Crystal & Space group & System & Method & Remark & Result & lab value \\
\hline
an extra Zn atom in hydrogenated amorphous silicon carbonitride (SiCN:H) with 21% H & - & charge 0, mean over cells' lowest sites & DD-PBE0 on r2SCAN geometries & not checked against measurements; the glass is a bond-switching model; the guest binds to a flaw of the glass in some cells & solution energy (against a free Zn atom) -1.16 eV & - \\
AlMe2Cl adsorbed on amorphous InGaZnO4 with 6.9 OH per nm² & - & molecular adsorption, coverage 0.86 nm⁻² & ωB97M-V//r2SCAN+rVV10 & not checked against measurements; one small patch, and a learned potential made the glass; the surface is metastable, as it has a lower form; a bond of the surface opens & adsorption energy (against half a free [AlMe2Cl]2 molecule) -1.58 eV & - \\
gaseous GeH2(NHMe2) & - & name: (dimethylamine)dihydridogermanium & PBE0-D3(BJ)//ωB97X-D3(BJ) & not checked against measurements & vertical ionization energy 7.62 eV; adiabatic ionization energy 7.00 eV; adiabatic electron affinity (the anion is in loosely held pieces) 0.25 eV; anion vertical detachment energy (the anion is in loosely held pieces) 1.43 eV & - \\
cobalt metal & Fm$\bar{3}$m, #225 & - & DFT (r2SCAN) & - & volume 10.8 Å³/atom & volume = 11.17 Å³/atom (diffraction) \\
the a fault with a vector of about [0.67 -0.67 0.5], which began as the antiphase boundary on (1 1 0) with displacement vector 1/2[1 -1 1] in CsCl-type IrAl & - & - & DFT (r2SCAN) & it slid to another displacement vector as it relaxed & excess volume per area 0.19 Å; shortest Al-Al distance 2.82 Å; shortest Al-Ir distance 2.53 Å; shortest Ir-Ir distance 2.92 Å & - \\
gaseous VCl3(SMe) & - & name: trichloro(methanethiolato)vanadium & PBE0-D3(BJ)//ωB97X-D3(BJ) & not checked against measurements & vertical ionization energy 8.88 eV; adiabatic ionization energy 8.73 eV; vertical electron affinity 2.91 eV; adiabatic electron affinity 3.39 eV; anion vertical detachment energy 3.75 eV & - \\
R3m-phase InGaZnO$_4$ doped on the Zn site at Al/(Al + Zn) = 25 at.% (3.1×10²¹ Al atoms/cm³) & - & host crystal with unmixed Ga and Zn layers at its undoped r2SCAN lattice constants, regularly spaced neutral dopants, without spin-orbit effects & LAK on r2SCAN geometries & not checked against measurements & band velocity relative to the undoped band's (corrected for the array's band folding, at the Fermi surface) 0.99; spectral weight kept by the unfolded band (at the Fermi surface) 97 %; share of the band on Al (at the Fermi surface) 1.0 %; share of the band on the replaced atom before doping (at the Fermi surface) 2.0 % & - \\
AlN(0001) surface terminated by NH$_2$ on three quarters of the top Al and by NH$_3$ on the remaining quarter & - & reaction N-H* + Hf(MeCp)2Me(OMe) → N-Hf(MeCp)2Me* + MeOH (with that N pulled off the surface, so that the unit has no bond to the surface; Hf(MeCp)2Me(OMe) = methoxo(methyl)bis(methylcyclopentadienyl)hafnium), 1.00 nm² slab cell, gas phase at 10 Pa & transition-state theory on rev-vdW-DF2//r2SCAN+rVV10 & this method missed its lab check on sticking probabilities; a higher saddle may lie on the way; a product has no bond to the surface, and might desorb; the polar slab has an unscreened field; with estimated vibrations & log10 of the net rate per site in s⁻¹, ignoring competing reactions (150 °C) -21.0; log10 of the net rate per site in s⁻¹, ignoring competing reactions (250 °C) -17.3; log10 of the net rate per site in s⁻¹, ignoring competing reactions (350 °C) -14.8; log10 of the net rate per site in s⁻¹, ignoring competing reactions (450 °C) -13.0 & - \\